Computed values

| crystal | symmetry | system | method | mean atomic volume [A^3/atom] | experimental value |
|---|---|---|---|---|---|
| NiSi3P4 | Cm | - | r2SCAN | 17.5 | NiSi3P4 (I-42m): volume = 17.22 Å³/atom (diffraction) |
| Li₃Pt₄Ge | R3̄m, rhombohedral | - | r2SCAN | 13.0 | - |
| RbYF₄ | Cmcm, orthorhombic | spin-unpolarized | r2SCAN | 20.9 | - |
| La₄TiNb₃VO₁₅ | C2/m, monoclinic | - | r2SCAN | 13.1 | - |
| Zn2SeS | R3m | - | r2SCAN | 21.1 | - |
| LaNdRhIrO₆ | P2₁, monoclinic | - | r2SCAN | 12.5 | - |
| CuHgZnGaTe₄ | I4̄, tetragonal | - | HSE06 | 29.7 | - |
| LaSbSiO₆ | P6̄c2, hexagonal | - | HSEsol | 12.3 | - |
| Sr₂Y₆SbSe₇ | Fm3̄m, cubic | - | PBEsol | 25.1 | - |
| CaFe2O4-type BaLa₂O₄ | - | - | SCAN | 17.8 | - |
| InSiAsSe | R3m, rhombohedral | - | r²SCAN+rVV10 | 25.9 | - |
| In₂Ga₂Te₃ | R3̄m, rhombohedral | - | rev-vdW-DF2 | 28.2 | - |